crystal & symmetry & case & method & remark & result & experimental value \\
\hline
Fe1 Mg4 Rh5 & P4/mmm, no. 123 & - & HISS & - & net magnetic moment μ 0.5 μB per atom & - \\
Ge6 S3 Se2 Te1 & P1, no. 1 & - & GGA-PBEsol & - & ΔE_mix vs. Cm Ge6TeSe5 and Cm Ge6TeS5 4.819 meV atom⁻¹ & - \\
Ir8 V1 & I4/mmm, no. 139 & neutral vanadium antisite on the Ir site (next to 11 Ir and 1 V), in the vanadium-rich limit, using a cell of 27 atoms & rev-vdW-DF2 & doubtful: it includes the strain energy of another functional's geometry & energy of formation -1.3 eV & - \\
(100)-oriented Ag2 Ge1 Hg1 Te4 surface & I-42m, no. 121 & 12.7 Å thick film & HSE & - & calculated energy band gap 1.2 eV & - \\
(100)-oriented B1 C1 Pd1 Y1 surface & P4/nmm, no. 129 & 5.6 Å thick film & PET-MAD-S 1.6 (machine-learned potential) & - & E_surf 1.9 J/m² & - \\
(11-20)-oriented Sc1 Se2 Y1 surface & R3m, no. 160 & 5.7 Å thick film & r²SCAN & - & DOS within ~0.2 eV of EF 0.627 states/eV per atom & - \\
SrCaAuAg & F-43m & (110) surface, 7.9 Å film & HSE & - & DOS within ~0.2 eV of EF 0.564 states/eV per atom & - \\
orthorhombic perovskite MgTiO3 & - & - & optPBE-vdW & - & directionally averaged hole effective mass (harmonic mean) 0.736 m_e & - \\
Ti2GeO6 & C2/c & (110) surface, 7.7 Å film & HSEsol & - & calculated min. direct gap 5.378 eV & - \\
(110)-oriented Co1 Hf5 Zn4 surface & P4/mmm, no. 123 & 4.6 Å thick film & HSE & - & calculated energy band gap 0.0 eV & - \\
F1 Gd1 S1 & P4/nmm, no. 129 & Cl replacing S (ClS), substituted fraction x = 1/8 & HSE & - & calculated width of the largest electronic gap close to EF 1.804 eV; calculated electronic gap between occupied and empty levels 0.000 eV & undoped F1 Gd1 S1 (P4/nmm): band gap = 2.53 eV (optical absorption edge) \\
Mo15 Nb1 & Pm-3m, no. 221 & neutral interstitial B atom (B_i), in the niobium-rich limit, using a cell of 32 atoms & HSE & doubtful: it includes the strain energy of another functional's geometry & energy of formation 1.6 eV & - \\
Be4Sn4P4Bi3Sb & P1 & - & HSE & - & ΔE_mix vs. Cc BeSnPBi and Cc BeSnPSb 1.111 meV atom⁻¹ & - \\
SnSb3 & R-3m & Al substituting for Sb, 1 in 24 & GGA-PBEsol & - & DOS within ~0.4 eV of EF 0.439 states/eV per atom & - \\
C3 Nb1 Ru2 Ta1 & P-1, no. 2 & - & r²SCAN+SOC & - & DOS within ~0.4 eV of EF 0.377 states/eV per atom & - \\
(010)-oriented K1 Na2 P1 surface & Pmmn, no. 59 & 6.4 Å thick film & r²SCAN & - & calculated min. direct gap 0.716 eV & - \\
Co3 Ir1 & P-6m2, no. 187 & - & GGA-PBEsol & - & mean atomic volume 12 A^3/atom & - \\
Br6 Mn1 V2 & C2/m, no. 12 & neutral Br-site vacancy (v_Br) (next to 1 Mn and 2 V), 27-atom cell, μi = μi(pure element) & HSE & not the ground state; doubtful: it includes the strain energy of another functional's geometry & energy of formation 3.8 eV & - \\
SrBi2Al2O7 & R32 & - & HSE & - & calculated width of the largest electronic gap close to EF 4.618 eV; calculated electronic gap between occupied and empty levels 4.618 eV & - \\
Nb6SeS3 & Amm2 & - & r²SCAN+D3(BJ) & - & mass density 6.854 g cm⁻³; mean NN distance 2.569 Å; a 4.727 Å; cell length b 4.727 Å; lattice parameter c 15.89 Å; average distance d_avg from Se to the 5 nearest atoms 2.691 Å & - \\
Mn1 Rh1 Sn1 Ti1 & F-43m, no. 216 & neutral Rh antisite on the Mn site (RhMn), supercell size: 32 atoms & CAM-B3LYP & - & calculated width of the largest electronic gap close to EF 2.409 eV; calculated electronic gap between occupied and empty levels 2.409 eV & - \\
Mo1 Nb7 & P4/mmm, no. 123 & neutral Nb-site vacancy (VNb) (site 2 of 4), supercell size: 32 atoms & GGA-PBEsol & - & DOS within ~0.4 eV of EF 1.203 states/eV per atom & - \\
Ga2AlSb3 & P31m & Sn substituting for Sb (next to 4 Ga), 1 in 18 & r²SCAN & - & calculated width of the largest electronic gap close to EF 0.436 eV; calculated electronic gap between occupied and empty levels 0.000 eV & - \\
TiSn3S5Se3 & P1 & - & HISS & - & DOS within ~0.4 eV of EF 0.034 states/eV per atom & - \\